Q: What does GGA-PBEsol give for Li4Co3OF8 (Cm) (+1% biaxial strain in the (100) plane)?
A: The atomic volume is 9 Å^3/atom.

Task: estimate the PET-OMAD-S (machine-learned potential) result for tetragonal KO4Br (#88).
Answer: atomic volume 17 Å^3/atom
When KO4Br (Pnma) is measured, the volume is 16.50 Å³/atom (diffraction).

Task: estimate the r²SCAN result for MgCd2ZnTe4 (Pm).
Answer: atomic volume 33 Å^3/atom

Q: What does PBE+D3 give for rhombohedral Sn3SSe5 (#146)?
A: The atomic volume is 27 Å^3/atom.

Task: estimate the PW91 result for cubic WNi2Al (#225).
Answer: atomic volume 13 Å^3/atom

Task: estimate the GGA-PBEsol result for cubic KCaZrNbO6 (#216).
Answer: atomic volume 13 Å^3/atom

Task: estimate the r²SCAN result for hexagonal Mg2Cu (#180) (+2% strain applied along the [1-100] axis).
Answer: atomic volume 18 Å^3/atom
Experiment gives unstrained Mg2Cu (Fddd) a volume of 18.22 Å³/atom (diffraction).

Q: What does GGA-PBEsol give for monoclinic Nb2TiWO8 (#8) (-1.5% strain applied along the [001] axis)?
A: The atomic volume is 12 Å^3/atom.

Task: estimate the MACE-MPA-0 (machine-learned potential) result for rhombohedral MgAu2PbSn2 (#160).
Answer: atomic volume 26 Å^3/atom

Task: estimate the DFT-LDA result for FeB-type TiSi.
Answer: atomic volume 14 Å^3/atom

Q: What does GGA-PBE give for monoclinic HfZrRuN3 (#11)?
A: The atomic volume is 11 Å^3/atom.

Task: estimate the GGA-PBEsol result for wurtzite MnO (nonmagnetic calculation).
Answer: atomic volume 9 Å^3/atom
Experiment gives MnO (P63mc) a volume of 13.26 Å³/atom (diffraction).

Task: estimate the RPBE result for otavite (CdCO3) (#167).
Answer: atomic volume 13 Å^3/atom
Measurements on it find a volume of 11.39 Å³/atom (diffraction).

Task: estimate the PET-OMAD-S (machine-learned potential) result for monoclinic Sb2Ga2N3As (#8).
Answer: atomic volume 19 Å^3/atom

Task: estimate the GGA-PBEsol result for monoclinic PtNi3Si4 (#6) (ε_biax = -0.8% in the (001) plane).
Answer: atomic volume 13 Å^3/atom

Q: What does GGA-PBE give for Cd2SeSO8 (Pm) (+1% biaxial strain in the (001) plane)?
A: The atomic volume is 14 Å^3/atom.